Calculated properties

Cs2Hg3I8 (Cm, no. 8), cell and ions relaxed in r2SCAN+rVV10 by HSE06 with spin-orbit coupling → theoretical direct gap E_g^dir 2.31 eV
CaMg2Bi2 (P-3m1, no. 164), cell and ions relaxed in r2SCAN+rVV10 by G0W0 from HSE06 → theoretical direct gap E_g^dir 1.47 eV
zircon-type yttrium orthovanadate, at the r2SCAN geometry by mTASK → theoretical direct gap E_g^dir 4.16 eV [observed: band gap = 3.8 eV (zircon, single crystal, optical absorption and reflectance)]
Pr2Te4O11 (C2/c, no. 15), at the r2SCAN geometry by CAM-B3LYP (remark: 4f levels left out) → theoretical direct gap E_g^dir 7.88 eV
ZrCl4 (P2/c) by HSEsol → theoretical direct gap E_g^dir 5.07 eV
Ba2TiO4 (P21/c) by PBE0 → theoretical direct gap E_g^dir 6.62 eV
matlockite-type strontium fluorochloride by HSEsol → theoretical direct gap E_g^dir 7.17 eV
Ba3Gd2P4S16 (Pbcn, no. 60) by PBEsol → theoretical direct gap E_g^dir 1.54 eV
MnAl2O4 spinel (Fd-3m) by r2SCAN+rVV10 → theoretical direct gap E_g^dir 3.17 eV
CsLu7Se11 (Cmce, no. 64), cell and ions relaxed in r2SCAN+rVV10 by HSE06 with spin-orbit coupling → theoretical direct gap E_g^dir 2.21 eV
iron oxychloride (FeOCl) (Pmmn, no. 59) by B3LYP (remark: it relaxed far from the starting structure) → theoretical direct gap E_g^dir 3.26 eV
chalcopyrite copper aluminum ditelluride by HSE06+D3 → theoretical direct gap E_g^dir 2.26 eV [observed: band gap = 2.06 eV (chalcopyrite, 300 K)]
zinc phosphorus trisulfide (Zn2P2S6) (C2/m, no. 12) by r2SCANh → theoretical direct gap E_g^dir 3.59 eV
kesterite copper zinc germanium sulfide (I-4, no. 82) by B3LYP → theoretical direct gap E_g^dir 2.03 eV [observed: band gap = 2.25 eV (single crystal, spectroscopic ellipsometry at room temperature)]
NaInTe2 (I4/mcm) by r2SCAN → theoretical direct gap E_g^dir 1.14 eV
NaBa2Cu3S5 (C2/m), on the r2SCAN structure by LC-ωPBE → theoretical direct gap E_g^dir 7.06 eV
LiBa4Ga5Se12 (P-42_1c, no. 114), cell and ions relaxed in r2SCAN+rVV10 by mBJ → theoretical direct gap E_g^dir 2.87 eV
beta-NaFeO2-type zinc germanium nitride, at the r2SCAN geometry by HSE06 → theoretical direct gap E_g^dir 3.25 eV [observed: band gap = 3.3 eV (orthorhombic)]
RbAuI3 (C2/m, no. 12), cell and ions relaxed in r2SCAN+rVV10 by G0W0 from r2SCAN, plus r2SCAN's shift by spin-orbit coupling → theoretical direct gap E_g^dir 1.06 eV
Ni2SiO4 (Fd-3m) by B3LYP → theoretical direct gap E_g^dir 4.76 eV
YAG (YAG) (Ia-3d, no. 230), at the r2SCAN geometry by G0W0 from HSE06 → theoretical direct gap E_g^dir 7.83 eV [observed: band gap = 6.6 eV (garnet)]
Gd(NO3)(OH)2 (P2_1, no. 4), cell and ions relaxed in r2SCAN+rVV10 by CAM-B3LYP → theoretical direct gap E_g^dir 8.90 eV
Fe2BP3O12 (P6_3/m, no. 176), using the r2SCAN+U-optimized structure by r2SCAN0 → theoretical direct gap E_g^dir 5.59 eV
corundum-type chromia by vdW-DF3-opt2 → theoretical direct gap E_g^dir 1.54 eV [observed: Cr2O3 (corundum, R-3c): smallest direct gap = 3.2 eV (film, 300 K, UV-Vis-IR absorption)]
monoclinic zinc diarsenide, at the r2SCAN geometry by G0W0 from PBE → theoretical direct gap E_g^dir 0.80 eV [observed: band gap = 1.05 eV (monoclinic, exciton optical spectroscopy)]
ZB indium phosphide, cell and ions relaxed in r2SCAN+rVV10 by an optimally tuned hybrid with spin-orbit coupling → theoretical direct gap E_g^dir 1.39 eV [observed: band gap = 1.35 eV (sphalerite, at Γ)]
Cs2MgGe3Se8 (P2_12_12_1, no. 19) by r2SCANh → theoretical direct gap E_g^dir 2.60 eV [observed: band gap = 2.04 eV (orthorhombic)]
Tl2BiP2S7 (C2/c) by OFR2 → theoretical direct gap E_g^dir 2.18 eV
BaTe4O9 (C2/c, no. 15) by r2SCAN+D3 → theoretical direct gap E_g^dir 3.62 eV
rutile manganese(II) fluoride (P4_2/mnm, no. 136), using the r2SCAN+U-optimized structure by PBE0 → theoretical direct gap E_g^dir 5.60 eV [observed: band gap = 9.0 eV (rutile)]
half-Heusler HfPdSn (F-43m, no. 216) by r2SCAN, corrected for spin-orbit coupling → theoretical direct gap E_g^dir 1.37 eV
NaCl-type strontium selenide, cell and ions relaxed in r2SCAN+rVV10 by QSGW → theoretical direct gap E_g^dir 5.28 eV [observed: smallest direct gap = 4.47 eV (NaCl structure, 2 K, at X)]